First-principles data

DFT (r2SCAN) predicts that Mg2Zn3CdO6 [P1] has a mean Cd–neighbor distance (4 nearest neighbors) of 2.175 Å.

SOGGA predicts that rhombohedral Mg2Zn2S3Te [R3m] has a formation energy of -0.82 eV per atom.

hybrid DFT (HSE06) gives BaLa2Pt [R3m] a formation energy of -0.63 eV per atom.

hybrid DFT (HSE06) predicts that L10 VIr [P4/mmm] (remark: without LO-TO splitting) has a highest phonon wavenumber at q = 0 (without LO–TO splitting) of 258 1/cm.

DFT (r2SCAN) gives tetragonal CrSn2 [I4/mmm] a crystallographic density Dx of 8.640 g/cm^3, a mean nearest-neighbor separation of 2.824 Å, a unit-cell edge length a of 3.494 Å, a c lattice constant of 9.115 Å and an average Sn-site bond length (10 nearest neighbors) of 2.943 Å.

r2SCAN+SOC predicts that CuPdAg4 [C2/m] has a formation energy of 0.01 eV per atom.

DFT (PBEsol) gives titanium dioxide(B) (-0.5% uniaxial strain along [010]) a mean atomic volume of 11.8 Å³ per atom. Experimentally, unstrained TiO2 (P42/mnm) has a volume of 10.41 Å³/atom (diffraction).

hybrid DFT (HSE06) predicts that trigonal SrInAlGe2 [P3m1] (remark: without LO-TO splitting) has a highest phonon wavenumber at q = 0 (without LO–TO splitting) of 270 1/cm.

DFT (PBEsol) predicts that rhombohedral ordered Cd0.5Zn0.5Te [R3m] has a formation energy of -0.36 eV per atom.

DFT (PBEsol) predicts that tetragonal Na3Au2Br [P4/mmm] has a min. optical phonon freq. at Γ (imag. as negative) of 39.38 1/cm.

HSE06+D3(BJ) gives tetragonal iron(II) sulfide (FeS) [P4/nmm] (+2% uniaxial strain along [100]) a calculated electronic band gap of 0.00 eV. In the lab, unstrained FeS (hexagonal troilite, P-62c) shows a band gap of 0.04 eV.

DFT (PBEsol) gives CaLa2GeN [P4/mmm] an electronic DOS in a window of about ±0.2 eV centered on the Fermi energy of 0.460 states/eV per atom, a Hill-averaged shear modulus GH of 46.62 GPa, a modulus of elasticity (Hill average) of 115.6 GPa, a C11 of 162.1 GPa, a C12 of 34.91 GPa and a C13 of 35.51 GPa.

DFT (PBEsol) gives orthorhombic LuAlTa2O8 [Cmmm] (remark: without LO-TO splitting) a highest phonon wavenumber at q = 0 (without LO–TO splitting) of 818 1/cm.

MACE-MPA-0 (machine-learned potential) predicts that rhombohedral Al6Si5 [R-3c] has a min. optical phonon freq. at Γ (imag. as negative) of 65.48 1/cm.

DFT (r2SCAN) predicts that monoclinic strontium orthostannate (Sr2SnO4) [P2_1/m] (at 4 GPa) (remark: without LO-TO splitting) has a highest phonon wavenumber at q = 0 (without LO–TO splitting) of 732 1/cm.

WC gives cubic LiFe2Si [Fm-3m] a formation energy of -0.17 eV per atom.

SevenNet-0 (machine-learned potential) gives monoclinic CaOF [C2/m] a bulk modulus B of 68 GPa.

DFT (r2SCAN) gives A15 V3Pt [Pm-3n] (-0.75% uniaxial strain along [110]) a min. optical phonon freq. at Γ (imag. as negative) of 92.26 1/cm.

DFT (PBEsol) predicts that Ag2CdSiSe2S2 [Pc] has a me* of 0.13 mₑ.

DFT (PBEsol) predicts that cubic NaMgIrH6 [F-43m] has a calculated Eg (direct) of 3.566 eV.

PET-OMAD-S (machine-learned potential) gives La6MoSe12 [R-3] a bulk modulus B of 32 GPa.

DFT (r2SCAN) predicts that tetragonal ZrTi2VGe2 [P4mm] has a crystallographic density Dx of 6.369 g/cm^3, a mean nearest-neighbor separation of 2.659 Å, a unit-cell edge length a of 3.705 Å, a c lattice constant of 7.280 Å and an average V-site bond length (5 nearest neighbors) of 2.711 Å.

PBEsol+D3(BJ) gives orthorhombic In3Al2P4Sb [Imm2] (on the lattice of In3Al2P4As) a calculated Eg (direct) of 0.743 eV.

DFT (r2SCAN) gives tetragonal Ga2BiSb [P-4m2] a mean atomic volume of 30.4 Å³ per atom.

DFT (r2SCAN) predicts that Ag2ZnF4 [I-4] has a me* of 0.58 mₑ.

optB88-vdW gives NiAs-type SnCu [P63/mmc] a mean atomic volume of 20.5 Å³ per atom. Experimentally, it has a volume of 19.33 Å³/atom (diffraction).

MS-PBEl gives tetragonal Ti2RhNi [P4/mmm] an electronic DOS in a window of about ±0.2 eV centered on the Fermi energy of 1.058 states/eV per atom and a ⟨vF⟩ of 2.723 10⁵ m/s.

rVV10 predicts that hexagonal ordered InTe0.5Se0.5 [P-6m2] has a min. optical phonon freq. at Γ (imag. as negative) of 18.91 1/cm.

r2SCAN+rVV10 predicts that orthorhombic chromium disilicide (CrSi2) [Fddd] (+1% biaxial strain in the (001) plane) has a mean atomic volume of 11.6 Å³ per atom. In the lab, unstrained CrSi2 (P6422) shows a volume of 12.02 Å³/atom (diffraction).

DFT (PBEsol) gives tetragonal ScTiRh [P4/nmm] a mean atomic volume of 17.2 Å³ per atom.

WC gives hexagonal Zr3Sn [P6_3/mmc] an electronic DOS in a window of about ±0.2 eV centered on the Fermi energy of 0.864 states/eV per atom.

DFT (r2SCAN) gives rhombohedral LuInS2 [R3m] (on the lattice of LuInSe2) (remark: without LO-TO splitting) a highest phonon wavenumber at q = 0 (without LO–TO splitting) of 263 1/cm.